Within LDA, C1 N2 Nb2 Ta1 (No. 71) is found to have a heat of formation of -1.16 eV per atom.
Within PBE, hafnium germanate (No. 65) is found to have a V/N of 11.3 Å^3/atom. Measurements on HfGeO4 (I41/a) find a volume of 10.34 Å³/atom (diffraction).
The point defect Pd_Pt in B1 Na1 Pt3 (No. 191) (1/18 substitution) was studied in r2SCAN+D3(BJ)-ATM (remark: doubtful: it includes the strain energy of another functional's geometry), where its substitution energy E_sub equals 0.24 eV.
A free-standing 2D crystal of platinum disulfide was studied in PBE, where its IP equals 6.34 eV.
Si4 Ta1 Ti1 (No. 22) was studied in PBE (remark: doubtful: it includes the strain energy of another functional's geometry), where its heat of formation equals -0.53 eV per atom.
The (112̄0) surface plane of Ba2 Cl2 P1 Rb1 (No. 187) (film 4.5 angstroms in thickness) was studied in PBE, where its conduction band minimum below the vacuum level equals 1.92 eV.
Within LDA, the point defect O_N (site 4 of 4) in Ge1 N4 Si2 (No. 11) (1/16 substitution) is found to have a lattice parameter a of 7.704 Å, a unit-cell edge length b of 2.966 Å, a cell length c of 7.771 Å, a mean distance between the dopant and its 3 nearest neighbours of 1.804 Å and a volume change per atom of 1.234 %.
Within PBEsol, B substituting for C in rock-salt TaC (Fm-3m) (1 in 16) (remark: doubtful) is found to have a substitution energy E_sub of 0.18 eV.
The point defect P_S in O3-type sodium chromium disulfide (1/14 substitution) was studied in PBE+U, where its net spin magnetisation per cell equals 20 μB and its largest on-site spin moment equals 3.215 μB.
Within PBEsol, ordered Na₀.₇₅Li₀.₂₅S (No. 187) (remark: without LO-TO splitting) is found to have a top zone-centre optical mode of 467 cm^-1.
monoclinic Ga2S3 (Cc) was studied in PET-OMat-S (machine-learned potential), where its V/N equals 22.9 Å^3/atom. Measurements on it find a volume of 21.34 Å³/atom (294 K, diffraction).
The point defect V_Si⁰ in Mg2 N4 Si1 Sn1 (No. 82) (32-atom cell, chemical potentials of the pure elements) was studied in PBE+D3(BJ) (remark: doubtful: it includes the strain energy of another functional's geometry), where its energy of formation equals 11.83 eV.